Calculated properties

| Crystal | Space group | System | Theory | Remark | Volume per atom [Å^3/atom] | lab value |
|---|---|---|---|---|---|---|
| LiBiS$_2$ | R$\bar{3}$m | biaxially strained by -1.5% in the (0001) plane | DFT-PBEsol | - | 20 | - |
| MoRuNi$_2$ | I$\bar{4}$m2 | - | MACE-MPA-0 (machine-learned potential) | - | 13 | - |
| YCuMnGe$_2$ | I$\bar{4}$m2 | +0.75% [110] uniaxial strain | HISS | - | 18 | - |
| Cd4SSe2Te | R3m | - | DFT-r2SCAN | - | 24 | - |
| Hf$_2$SnSe$_6$ | P$\bar{3}$m1 | biaxially strained by +1% in the (0001) plane | r2SCAN+D3(BJ) | - | 26 | - |
| chalcopyrite CuInTe$_2$ | - | - | HISS | - | 30 | volume 29.33 Å³/atom (diffraction) |
| SrAgZnGa | R3m | - | DFT-PBEsol | - | 23 | - |
| Pb$_5$Sn$_3$ | R3m | - | optB88-vdW | - | 41 | - |
| SrCa$_3$S$_4$ | P4/mmm | - | PET-OMAD-S (machine-learned potential) | - | 23 | - |
| MoNiAl$_2$ | Fm$\bar{3}$m | - | DFT (LDA) | - | 13 | - |
| MgSbO2F | P21/m | +2% uniaxial strain along [001] | DFT (LDA) | - | 13 | - |
| Ba4PC | P2/m | - | MACE-MPA-0 (machine-learned potential) | - | 45 | - |
| SiB | R3m | - | PET-OMat-S (machine-learned potential) | - | 10 | - |
| orthorhombic CsPbBr$_3$ | Pnma | -2.4% [100] uniaxial strain | PET-OMAD-S+D3(BJ) (machine-learned potential) | - | 34 | unstrained CsPbBr3 (Pnma): volume 39.66 Å³/atom (293 K, diffraction) |
| Cs$_2$HgClBr$_3$ | Immm | biaxially strained by -0.5% in the (100) plane | PET-OMAD-S (machine-learned potential) | - | 37 | - |
| InGa$_5$P$_3$Sb$_3$ | P3m1 | - | DFT-r2SCAN | - | 25 | - |
| CrMn$_2$Ni | P4/mmm | +1.5% [100] uniaxial strain | optPBE-vdW | doubtful | 12 | - |
| KMg$_2$Cd$_2$Sb$_3$ | R$\bar{3}$m | - | r2SCAN+D4+SOC | - | 30 | - |
| Pb5CdS5Se | P3m1 | +2% uniaxial strain along [0001] | DFT (LDA) | - | 24 | - |
| RbCaH2F | P4/mmm | - | DFT-HSE06 | - | 18 | - |
| HfAu | P4/nmm | - | DFT-r2SCAN | - | 19 | - |
| AuCd-type MoIr | - | -1% [001] uniaxial strain | r2SCAN+SOC | - | 15 | unstrained MoIr (Pmma): volume 14.64 Å³/atom (diffraction) |
| NbZnPt$_2$ | P4/mmm | - | DFT-r2SCAN | - | 15 | - |
| Pb2SiGeC2 | P3m1 | - | DFT (LDA) | - | 18 | - |